## GdGaO3 (C2/m)
HSE06 hybrid DFT results
calculated E_g: 4.70 eV

## Al2SrZn2 (No. 123)
MACE-MPA-0 (machine-learned potential) results
V/N: 20.9 Å³ per atom

## In3Mg3PtRh2 (No. 189)
mBEEF results
average DOS within approximately ±0.2 eV of the Fermi level: 0.425 states/eV per atom

## GeS2 (I-42d), -1.2% uniaxial strain along [110]
DFT (PBEsol) results
strain energy E_s: 0.182 meV atom⁻¹
applied uniaxial stress (σ > 0 for tension): -0.202 GPa

## In2Au4SbBi (Fmmm)
r2SCAN meta-GGA results
formation enthalpy: -0.11 eV/atom

## MoSi2-type AlAu2, +3% biaxial strain in the (110) plane
r2SCAN+SOC results
average DOS within approximately ±0.2 eV of the Fermi level: 0.215 states/eV per atom
avg. Fermi velocity v_F: 12.13 10⁵ m/s
average in-plane stress (tensile positive): 3.703 GPa

## Ga2InN3 (No. 156), +1.2% biaxial strain in the (0001) plane
ωB97X results
calculated minimum direct band gap: 6.208 eV

## Cs2H4Pd (No. 136)
r2SCAN meta-GGA results
V/N: 24.5 Å³ per atom

## LiZrPtIn (F-43m)
PET-OMat-S (machine-learned potential) results
remark: without LO-TO splitting
highest optical phonon frequency at Γ: 358 cm-1

## magnesium metaphosphate (No. 12), on the lattice of MgAs2O6
HSE06 hybrid DFT results
calculated E_g: 6.33 eV

## AuGeSc (No. 216)
PET-OMat-S (machine-learned potential) results
lattice thermal conductivity at 300 K, averaged over x, y and z: 11.38 W/mK
isotropic average of the lattice thermal conductivity tensor at 300 K in the absence of isotopic disorder: 11.44 W/mK

## ordered Hf0.5Zr0.25Ti0.25O2 (No. 35), +2.4% biaxial strain in the (001) plane, other dimensions held
HSEsol results
calculated E_g: 4.21 eV

## ordered Hg0.375Zn0.625S0.625Se0.375 (No. 156)
DFT (PBEsol) results
remark: without LO-TO splitting
highest optical phonon frequency at Γ: 323 cm-1

## SnGePb (P3m1)
PET-OMat-S (machine-learned potential) results
wavenumber of the lowest-lying optical phonon at the Brillouin zone centre (negative if imaginary): 13.19 cm-1

## chalcopyrite silver aluminum telluride, at 2 GPa
r2SCAN meta-GGA results
V/N: 29.5 Å³ per atom
measured: AgAlTe2 (I-42d) at ambient pressure: volume = 29.31 Å³/atom (diffraction)

## SnGeSi6 (P-42m)
r2SCAN meta-GGA results
K_0: 84 GPa